{"formula": "NbS2", "sg": "P-3m1", "case": "+3% biaxial strain in the (0001) plane, other dimensions held", "xc": "optB88-vdW", "calculated energy gap [eV]": 0.00, "experiment": "unstrained NbS2 (P63/mmc): band gap 0 eV (a metal, no gap)"}
{"formula": "KNbSe3", "sg": "R3m", "xc": "PBE", "calculated energy gap [eV]": 0.15}
{"formula": "GaInNSb", "sg": "R3m, No. 160", "case": "(0001)-plane biaxial strain: +1%", "xc": "PBE", "calculated energy gap [eV]": 0.00}
{"formula": "Al₃AsNP", "sg": "P3m1, No. 156", "case": "-2.4% axial strain in the [0001] direction", "xc": "r²SCAN+D4", "remark": "doubtful: the gap is so narrow that the bands may be crossed or inverted", "calculated energy gap [eV]": 0.11}
{"formula": "Al₃As₂Sb", "sg": "I4̄m2, No. 119", "xc": "revTPSS", "calculated energy gap [eV]": 1.18}
{"formula": "CdGa2Sb2", "sg": "Cmmm", "case": "on the lattice of CdGa2Bi2", "xc": "r²SCAN+D3(BJ)", "calculated energy gap [eV]": 0.00}
{"formula": "ordered GaTe₀.₅Se₀.₅", "case": "sheet, in-plane uniaxial ε = +2%, ⊥ shortest lattice translation", "xc": "r2SCAN", "calculated energy gap [eV]": 1.60}
{"formula": "HfO₄Sn", "sg": "P4̄m2, No. 115", "case": "at a pressure of 20 GPa", "xc": "GW (G0W0 from PBEsol)", "calculated energy gap [eV]": 3.58}